{"formula": "CeB6", "sg": "Pm-3m", "xc": "revPBE", "longitudinal wave velocity vl [km s⁻¹]": 8.13, "vT [km s⁻¹]": 4.91, "Debye temperature (ΘD) [K]": 718, "experiment": "Debye temperature = 381 K (298 K, from elastic constants)"}
{"formula": "In2Au", "sg": "Fm-3m", "xc": "vdW-DF-cx", "longitudinal wave velocity vl [km s⁻¹]": 3.02, "vT [km s⁻¹]": 1.41, "Debye temperature (ΘD) [K]": 165, "experiment": "Debye temperature = 187 K"}
{"formula": "orthorhombic ZnSb", "sg": "Pbca", "xc": "LDA", "longitudinal wave velocity vl [km s⁻¹]": 4.00, "vT [km s⁻¹]": 2.27, "Debye temperature (ΘD) [K]": 263, "experiment": "longitudinal speed of sound = 3.91 km/s (at room temperature, from ultrasonic elastic constants), transverse speed of sound = 2.206 km/s (polycrystal, 295 K, ultrasonic pulse-echo), Debye temperature = 225 K (orthorhombic, 80 K)"}
{"formula": "Al20V2La", "sg": "Fd-3m", "xc": "PBE", "longitudinal wave velocity vl [km s⁻¹]": 7.11, "vT [km s⁻¹]": 4.22, "Debye temperature (ΘD) [K]": 542, "experiment": "Debye temperature = 430 K (CeCr2Al20-type cubic, powder, calorimetric, heat capacity)"}
{"formula": "Na2Ti2Sb2O", "sg": "I4/mmm", "xc": "revPBE+D3", "longitudinal wave velocity vl [km s⁻¹]": 4.55, "vT [km s⁻¹]": 2.40, "Debye temperature (ΘD) [K]": 291, "experiment": "Debye temperature = 209 K (calorimetric, low-temperature heat capacity fit)"}
{"formula": "MgCaSi", "sg": "Pnma", "xc": "r2SCAN", "longitudinal wave velocity vl [km s⁻¹]": 7.09, "vT [km s⁻¹]": 4.45, "Debye temperature (ΘD) [K]": 513}
{"formula": "Pb2Pd", "sg": "I4/mcm", "xc": "OFR2", "longitudinal wave velocity vl [km s⁻¹]": 2.91, "vT [km s⁻¹]": 1.27, "Debye temperature (ΘD) [K]": 149, "experiment": "Debye temperature = 147 K (single crystal, calorimetric, normal-state low-temperature specific heat)"}
{"formula": "erbium aluminum garnet (Al5Er3O12)", "xc": "BLYP", "longitudinal wave velocity vl [km s⁻¹]": 7.04, "vT [km s⁻¹]": 4.12, "Debye temperature (ΘD) [K]": 608, "experiment": "Debye temperature = 630 K"}
{"formula": "spinel Cr2HgSe4", "xc": "SCAN", "longitudinal wave velocity vl [km s⁻¹]": 4.13, "vT [km s⁻¹]": 2.09, "Debye temperature (ΘD) [K]": 245, "experiment": "Debye temperature = 540 K (spinel, high temperature range)"}
{"formula": "hcp Ru", "sg": "P6_3/mmc", "xc": "rev-vdW-DF2", "longitudinal wave velocity vl [km s⁻¹]": 6.96, "vT [km s⁻¹]": 4.06, "Debye temperature (ΘD) [K]": 561, "experiment": "longitudinal speed of sound = 6.534 km/s (298 K), transverse speed of sound = 3740 m/s (hcp), Debye temperature = 600 K (hexagonal)"}
{"formula": "B33 ZrNi", "sg": "Cmcm", "xc": "PBE+D3", "longitudinal wave velocity vl [km s⁻¹]": 5.10, "vT [km s⁻¹]": 2.23, "Debye temperature (ΘD) [K]": 289, "experiment": "Debye temperature = 270 K (CrB type)"}
{"formula": "RhTi", "sg": "P4/mmm", "xc": "MS2", "longitudinal wave velocity vl [km s⁻¹]": 5.85, "vT [km s⁻¹]": 2.69, "Debye temperature (ΘD) [K]": 368, "experiment": "RhTi (phase not stated): Debye temperature = 383 K (calorimetric)"}
{"formula": "PtHg2", "sg": "P4/mmm", "xc": "r2SCAN", "longitudinal wave velocity vl [km s⁻¹]": 3.06, "vT [km s⁻¹]": 1.40, "Debye temperature (ΘD) [K]": 163, "experiment": "Debye temperature = 167 K (tetragonal, from recoil-free fraction, two-phase HgPt + Hg2Pt sample, 199Hg Mössbauer spectroscopy)"}
{"formula": "InHf2C MAX phase", "xc": "AM05", "longitudinal wave velocity vl [km s⁻¹]": 4.86, "vT [km s⁻¹]": 2.94, "Debye temperature (ΘD) [K]": 375, "experiment": "Debye temperature = 330 K (211 MAX phase, calorimetric)"}
{"formula": "trirutile Ta2NiO6", "xc": "PBEsol", "longitudinal wave velocity vl [km s⁻¹]": 6.11, "vT [km s⁻¹]": 3.21, "Debye temperature (ΘD) [K]": 468}
{"formula": "CrB-type NbB", "xc": "revPBE", "longitudinal wave velocity vl [km s⁻¹]": 8.35, "vT [km s⁻¹]": 5.14, "Debye temperature (ΘD) [K]": 745, "experiment": "Debye temperature = 566 K (0 K)"}
{"formula": "zinc-blende GaP", "sg": "F-43m", "xc": "vdW-DF-cx", "longitudinal wave velocity vl [km s⁻¹]": 6.07, "vT [km s⁻¹]": 3.55, "Debye temperature (ΘD) [K]": 426, "experiment": "longitudinal speed of sound = 6.32 km/s (298 K), transverse speed of sound = 3.75 km/s, Debye temperature = 456 K (zincblende)"}
{"formula": "B4C", "sg": "Cm", "xc": "RPBE", "longitudinal wave velocity vl [km s⁻¹]": 14.1, "vT [km s⁻¹]": 8.88, "Debye temperature (ΘD) [K]": 1487, "experiment": "B4C (R-3m): transverse speed of sound = 8.9 km/s (polycrystal, ultrasonic), Debye temperature = 1480 K (polycrystal, from elastic constants, ultrasonic pulse-echo overlap); B4C (rhombohedral, R-3m): longitudinal speed of sound = 13780 m/s (300 K, near B4C)"}
{"formula": "rock-salt HfN", "sg": "Fm-3m", "xc": "rev-vdW-DF2", "longitudinal wave velocity vl [km s⁻¹]": 5.99, "vT [km s⁻¹]": 3.40, "Debye temperature (ΘD) [K]": 490, "experiment": "Debye temperature = 421 K (calorimetric)"}
{"formula": "yttrium aluminum garnet (Al5Y3O12)", "xc": "RPBE", "longitudinal wave velocity vl [km s⁻¹]": 8.14, "vT [km s⁻¹]": 4.75, "Debye temperature (ΘD) [K]": 698, "experiment": "longitudinal speed of sound = 8.6 km/s (Voigt-Reuss-Hill average of measured elastic constants), transverse speed of sound = 4.94 km/s (garnet, 298 K, zero-pressure intercept of fit to high-pressure data, sideband fluorescence), Debye temperature = 750 K (single crystal)"}
{"formula": "fluorite-type SrF2", "xc": "vdW-DF-cx", "longitudinal wave velocity vl [km s⁻¹]": 5.20, "vT [km s⁻¹]": 2.83, "Debye temperature (ΘD) [K]": 372, "experiment": "longitudinal speed of sound = 5.435 km/s (fluorite), transverse speed of sound = 2.84 km/s (fluorite, polycrystal), Debye temperature = 380 K"}
{"formula": "rock-salt YS", "sg": "Fm-3m", "xc": "SCAN", "longitudinal wave velocity vl [km s⁻¹]": 5.87, "vT [km s⁻¹]": 3.15, "Debye temperature (ΘD) [K]": 358, "experiment": "longitudinal speed of sound = 5.794 km/s (single crystal, isotropic average of ultrasonic single-crystal elastic constants), transverse speed of sound = 3.181 km/s (single crystal, isotropic average of ultrasonic single-crystal elastic constants), Debye temperature = 370 K (from elastic constants, calculated from measured sound velocities, sound velocity)"}
{"formula": "La2O6S", "sg": "C2/c", "xc": "r2SCAN", "longitudinal wave velocity vl [km s⁻¹]": 5.50, "vT [km s⁻¹]": 2.75}
{"formula": "Ir3Ge7-type Mo3Sb7", "xc": "BLYP", "longitudinal wave velocity vl [km s⁻¹]": 4.30, "vT [km s⁻¹]": 2.35, "Debye temperature (ΘD) [K]": 270, "experiment": "Debye temperature = 283 K (polycrystal, calorimetric, relaxation calorimetry)"}
{"formula": "skutterudite Os4EuSb12", "xc": "PBE+D3", "longitudinal wave velocity vl [km s⁻¹]": 4.23, "vT [km s⁻¹]": 2.26, "Debye temperature (ΘD) [K]": 258, "experiment": "Debye temperature = 304 K (filled skutterudite, single crystal, calorimetric, with separate Einstein mode)"}
{"formula": "yttrium iron garnet (Fe5Y3O12)", "xc": "PBE+D3", "longitudinal wave velocity vl [km s⁻¹]": 6.80, "vT [km s⁻¹]": 3.58, "Debye temperature (ΘD) [K]": 525, "experiment": "longitudinal speed of sound = 7.193 km/s (garnet, cubic, 293 K, Hill average of single-crystal constants, ultrasonic pulse), transverse speed of sound = 3.87 km/s (garnet, single crystal), Debye temperature = 560 K (from elastic constants)"}
{"formula": "zinc-blende InP", "xc": "vdW-DF3-opt2", "longitudinal wave velocity vl [km s⁻¹]": 4.71, "vT [km s⁻¹]": 2.56, "Debye temperature (ΘD) [K]": 285, "experiment": "longitudinal speed of sound = 5.16 km/s, transverse speed of sound = 3.103 km/s (zincblende, 300 K, one of two shear modes), Debye temperature = 321 K"}
{"formula": "Ti2Na2As2O", "sg": "I4/mmm", "xc": "BEEF-vdW", "longitudinal wave velocity vl [km s⁻¹]": 5.31, "vT [km s⁻¹]": 3.05, "Debye temperature (ΘD) [K]": 373}
{"formula": "Yb", "sg": "Fm-3m", "xc": "rev-vdW-DF2", "longitudinal wave velocity vl [km s⁻¹]": 2.03, "vT [km s⁻¹]": 1.14, "Debye temperature (ΘD) [K]": 104, "experiment": "Yb (fcc, Fm-3m): longitudinal speed of sound = 1820 m/s; Yb (phase not stated): Debye temperature = 118 K (low-temperature limit)"}
{"formula": "FeNbSb half-Heusler", "xc": "r2SCAN+D4", "longitudinal wave velocity vl [km s⁻¹]": 5.91, "vT [km s⁻¹]": 3.23, "Debye temperature (ΘD) [K]": 413, "experiment": "Debye temperature = 375 K (polycrystal, calorimetric, C/T vs T² fit below 11 K)"}
{"formula": "bcc Ta", "xc": "PBE", "longitudinal wave velocity vl [km s⁻¹]": 4.15, "vT [km s⁻¹]": 1.99, "Debye temperature (ΘD) [K]": 252, "experiment": "longitudinal speed of sound = 4.16 km/s (polycrystal), transverse speed of sound = 2.03 km/s, Debye temperature = 240 K (bcc)"}
{"formula": "ThCr2Si2-type Pd2LaAs2", "xc": "revTPSS", "longitudinal wave velocity vl [km s⁻¹]": 4.51, "vT [km s⁻¹]": 2.31, "Debye temperature (ΘD) [K]": 287, "experiment": "Debye temperature = 261 K (ThCr2Si2 type, collapsed tetragonal, calorimetric)"}